Computed values

* NbO-type molybdenum mononitride: r²SCAN calculated band gap 0.00 eV [observed: MoN (phase not stated): band gap = 0 eV (a metal, no gap)]
* Ta4ReNiC4 (space group P4/nmm): r²SCAN calculated band gap 0.00 eV
* LiLaTiO4 (space group P4/nmm): HSE06 calculated band gap 4.05 eV
* KSrCoF6 (space group Cm): r²SCAN+U calculated band gap 3.83 eV
* tetragonal MgCdS2 (space group #122): HSEsol calculated band gap 3.17 eV
* orthorhombic LaAuSeS (space group #57): DD-RSH-CAM with spin-orbit coupling calculated band gap 1.84 eV
* hexagonal RbKTe (space group #194): HSE06 calculated band gap 2.34 eV
* ZnSc2S4 (space group Fd-3m): an optimally tuned hybrid with spin-orbit coupling calculated band gap 1.94 eV [observed: band gap = 2.07 eV (powder, diffuse reflectance)]
* monoclinic GaWCl6 (space group #6): r²SCAN+D4 calculated band gap 1.83 eV
* tetragonal KZnSeF (space group #129): r²SCAN+rVV10 calculated band gap 0.66 eV
* tetragonal strontium diazide (space group #140): HSE06 calculated band gap 4.16 eV
* tetragonal NaInSe2 (space group #140): HSEsol calculated band gap 2.18 eV
* rhombohedral BaMg4SnSb2 (space group #166): vdW-DF-cx calculated band gap 0.33 eV
* rhombohedral BaHfP2 (space group #166): r²SCAN calculated band gap 0.00 eV
* monoclinic Eu3Ga2 (space group #15): r²SCAN calculated band gap 0.00 eV
* hexagonal LaNi2Be3 (space group #191): r²SCAN calculated band gap 0.00 eV
* tetragonal Pb2ZnF6 (space group #139): HSE06 calculated band gap 5.59 eV
* hexagonal NaBaPdH3 (space group #194): GGA-PBE calculated band gap 1.47 eV
* monoclinic GaAlTe2 (space group #8): HSE06 calculated band gap 2.04 eV
* orthorhombic Sr2CO4 (space group #62): r²SCAN calculated band gap 6.02 eV
* LiReO3 (space group R3c): r²SCAN+rVV10 calculated band gap 0.00 eV
* orthorhombic Ag2SrSnS4 (space group #23): HSE06 calculated band gap 1.14 eV
* cubic perovskite CsHgF3 (space group Pm-3m): DD-r²SCANH with spin-orbit coupling calculated band gap 4.35 eV
* rhombohedral Rb2NaAu3As2 (space group #160): r²SCAN+rVV10 calculated band gap 0.96 eV
* KCo2F6 (space group F-43m): HSE06 calculated band gap 2.27 eV
* Ca4LaSbTe4 (space group Cmcm): r²SCAN calculated band gap 0.67 eV
* rhombohedral FeRh3PdAl3 (space group #166): r²SCAN calculated band gap 0.00 eV
* monoclinic Ba2Zn4BiAs3 (space group #11): r²SCAN calculated band gap 0.10 eV
* orthorhombic K2Co2O5 (space group #64): r²SCAN+U calculated band gap 1.88 eV
* monoclinic Ca3Zn4Si2 (space group #5), spin-unpolarized: r²SCAN calculated band gap 0.00 eV
* triclinic La6NiBr10 (space group #2): HSE06 calculated band gap 0.41 eV
* hexagonal ZnWN2 (space group #194): r²SCAN calculated band gap 0.50 eV